1. Mg3Hg3Se5S (space group Cm), +1.5% biaxial strain in the (001) plane, other dimensions held: PBE (remark: doubtful: the gap is so narrow that the bands may be inverted) directionally averaged hole effective mass (harmonic mean) 0.122 m_e
2. La5YO9 (space group R3), ε_biax = +3.6% in the (0001) plane, all other strains zero: SevenNet-0 (machine-learned potential) energy difference ΔE with respect to the unstrained lattice 32.02 meV/atom, avg. in-plane stress (+ = tension) 7.388 GPa
3. B4 zinc monoxide, +2% [1-100] uniaxial strain, lateral dimensions fixed: LDA (remark: without LO-TO splitting) top zone-centre optical mode 537 cm^-1 [lab value: unstrained ZnO (P63mc): highest zone-centre phonon 551.7 cm⁻¹ (single crystal, 10 K, inelastic neutron scattering)]
4. Hf3ZrN4 (space group Imm2), +1% [010] uniaxial strain: PET-OMat-S (machine-learned potential) cell volume per atom 11.9 Å³/atom
5. LaYPt4Si4 (space group P4mm): LDA (remark: doubtful: it includes the strain energy of another functional's geometry) heat of formation -1.14 eV/atom
6. Sr2OI2 (space group Cmmm): SevenNet-0+D3(BJ) (machine-learned potential) Hill-averaged shear modulus G_H 15.15 GPa, Young's modulus E in the Hill approximation 39.46 GPa, ν (Hill average) 0.302, longitudinal acoustic velocity (polycrystalline average) 3.297 km s⁻¹, speed of sound (shear waves, polycrystal) 1.755 km s⁻¹, Debye temperature Θ_D from the average sound velocity 187.8 K
7. Ga2Pt (space group P4/mmm): LDA cell volume per atom 17.4 Å³/atom [lab value: Ga2Pt (Fm-3m): volume 17.21 Å³/atom (diffraction)]
8. Y5Pb3 (space group P63/mcm): PET-OMAD-S (machine-learned potential) cell volume per atom 28.4 Å³/atom
9. ScPbPBr2 (space group P-6m2), under 1.5 GPa pressure: r2SCAN+rVV10 cell volume per atom 33.6 Å³/atom
10. TaNO (space group C2/m), +1.6% [100] uniaxial strain, lateral dimensions fixed: PBEsol directionally averaged hole effective mass (harmonic mean) 1.132 m_e, energy difference ΔE with respect to the unstrained lattice 3.500 meV/atom, uniaxial stress (tension positive) 5.456 GPa
11. ZrVCN (space group P4/mmm): PET-MAD-S 1.6 (machine-learned potential) Hill-averaged shear modulus G_H 149.7 GPa, Young's modulus E in the Hill approximation 376.9 GPa, single-crystal elastic constant C11 413.6 GPa, single-crystal elastic constant C12 203.8 GPa, single-crystal elastic constant C13 114.1 GPa, single-crystal elastic constant C33 669.6 GPa
12. Cd4S3Se (space group Pmm2), +0.8% (001) biaxial strain: Stillinger-Weber (force field) (remark: without LO-TO splitting) top zone-centre optical mode 374 cm^-1
13. NaCrSSe (space group R3m): PET-OMat-S (machine-learned potential) (remark: without LO-TO splitting) top zone-centre optical mode 300 cm^-1
14. B2NAs (space group P3m1): rev-vdW-DF2 calculated band gap 0.00 eV
15. wurtzite boron monophosphide (space group P63mc): PBEsol static dielectric constant κ 9.4 [lab value: BP (cubic, F-43m): static permittivity 11 (298 K)]
16. CuAlCr2S6 (space group R3): LDA highest spin magnetic moment among all atomic sites 2.597 Bohr magnetons